Simulation summary

rhombohedral Ag<sub>2</sub>In (R3m); revPBE+D3(BJ); calculated bandgap 0.0 eV
coloradoite (HgTe), (110) face, 11.8 Å film; HSE06; calculated bandgap 0.9 eV [measured: bulk HgTe (F-43m): band gap = 0 eV (a semimetal, at an unstated temperature)]
monoclinic Mo<sub>2</sub>SeS<sub>3</sub> (Cm); PBE0@PBE; calculated bandgap 1.9 eV [measured: Mo2SeS3 (alloy, P63/mmc): optical gap = 1.79 eV (1 layer, photoluminescence)]
monoclinic In<sub>2</sub>SeTe (Cm); HSE06; calculated bandgap 0.6 eV
triclinic V<sub>2</sub>MoWO<sub>8</sub> (P1); PBE; calculated bandgap 0.0 eV
triclinic TaNbMo<sub>2</sub>As<sub>8</sub> (P1); LDA; calculated bandgap 0.0 eV
rhombohedral ZnCdC<sub>2</sub>O<sub>6</sub> (R-3); HSE06@PBE; calculated bandgap 4.9 eV
orthorhombic MgHg<sub>3</sub>ZnTe<sub>5</sub>(100) (Imm2), 9.1 Å film; HSE06; calculated bandgap 1.7 eV
ZrO2 (P42/nmc), (100) surface, 3.6 Å film; HSEsol; calculated bandgap 5.1 eV [measured: bulk ZrO2 (tetragonal, P42/nmc): band gap = 5.8 eV]
monoclinic HfSSe (P2<sub>1</sub>/m); PW91; calculated bandgap 0.6 eV
Bi<sub>6</sub>SeS<sub>2</sub>Te<sub>6</sub>, freestanding sheet; HSE06@PBE; calculated bandgap 1.5 eV
fcc Al(001), 18.1 Å film; PBEsol; calculated bandgap 0.0 eV [measured: bulk Al (Fm-3m): band gap = 0 eV (a metal, no gap)]
rhombohedral Bi<sub>2</sub>Te<sub>3</sub> (R-3m); HSE06@PBE; calculated bandgap 0.5 eV [measured: band gap = 0.15 eV (tellurobismuthite)]
Bi4S4I3Cl (Pm); PBEsol+D3(BJ); calculated bandgap 1.6 eV
LaY3N4 (Pm-3m); B3LYP; calculated bandgap 1.2 eV
cubic SnS<sub>2</sub>(001) (Fd-3m), 7.9 Å film; HSE06@PBE; calculated bandgap 1.9 eV [measured: bulk SnS2 (CdI2 type, P-3m1): band gap = 2.21 eV (indirect, optical absorption)]
GaAlSbBi, (11-20)-cut slab, about 9 Å thick (on the ordered crystal's own axes); HSE06@PBE; calculated bandgap 1.0 eV
orthorhombic Sc<sub>2</sub>In<sub>4</sub>AlGaN<sub>8</sub> (Amm2); revPBE (remark: doubtful: the cells may differ in a second way, such as a distortion that only some of them made, so their differences needn't come from the stated change); calculated bandgap 0.6 eV
triclinic Cd<sub>3</sub>Br<sub>4</sub>Cl<sub>2</sub> (P-1), freestanding sheet, 2 layers; HSE06@PBE; calculated bandgap 4.3 eV
monoclinic LiBiCl<sub>4</sub> (C2/m), freestanding sheet, 2 layers; PBE+D3; calculated bandgap 2.8 eV
rhombohedral Al<sub>2</sub>CS(11-20) (R3m), 5.1 Å film; PBEsol; calculated bandgap 0.0 eV
Na4IrO4 (I4/m), (001) surface, 9.5 Å film; r2SCAN; calculated bandgap 0.8 eV
orthorhombic SiO<sub>2</sub>(110) (C222<sub>1</sub>), 4.4 Å film; HSE06@PBE; calculated bandgap 7.5 eV [measured: bulk SiO2 (amorphous, fused silica): band gap = 9.0 eV (298 K)]
orthorhombic PdSeS(010) (Pca2<sub>1</sub>), 17.6 Å film; HSE06; calculated bandgap 0.5 eV [measured: bulk PdSeS (PdS2 type): band gap = 0.65 eV]
hexagonal MgTe(10-10) (P6<sub>4</sub>22), 14.2 Å film; r2SCAN; calculated bandgap 2.1 eV [measured: bulk MgTe (F-43m): band gap = 3.6 eV]
monoclinic W<sub>4</sub>Re(100) (C2/m), 19.4 Å film; PBE; calculated bandgap 0.0 eV
gamma-GaSe (R3m), freestanding sheet, 2 layers; r2SCAN; calculated bandgap 2.0 eV [measured: GaSe (R3m): band gap = 3.5 eV (film, doped, 1 layer, 77 K, Scanning tunnelling spectroscopy)]
monoclinic BiSbS<sub>3</sub> (Cm); GLLB-SC; calculated bandgap 1.5 eV
tetragonal GaSb(110) (P4/mmm), 11.6 Å film; PBEsol; calculated bandgap 0.0 eV [measured: bulk GaSb (sphalerite, F-43m): band gap = 0.72 eV (at Γ)]
α-Sn(001), 4.9 Å film, hydrogen-capped; PBEsol+D3; calculated bandgap 1.7 eV [measured: bulk Sn (Fd-3m): band gap = 0 eV (at an unstated temperature)]
monoclinic V<sub>3</sub>Al<sub>3</sub>BiSb<sub>2</sub> (C2); LDA; calculated bandgap 0.0 eV
MnP-type NiSi (Pnma), (001) surface, 5.5 Å film; optB88-vdW; calculated bandgap 0.0 eV [measured: bulk NiSi (Pnma): band gap = 0 eV (metallic, no gap)]